r2SCAN+rVV10 gives Hf_{Sc} in wolframite-type NbScO4 (1 out of 4) a calculated largest energy gap near the Fermi level of 3.639 eV and a calculated gap between the highest occupied and lowest unoccupied levels of 0.000 eV. As measured, NbScO4 (P2/c) has an optical gap of 4.8 eV (from a fit with excitons, not a Tauc plot, at room temperature, by diffuse reflectance, on a powder).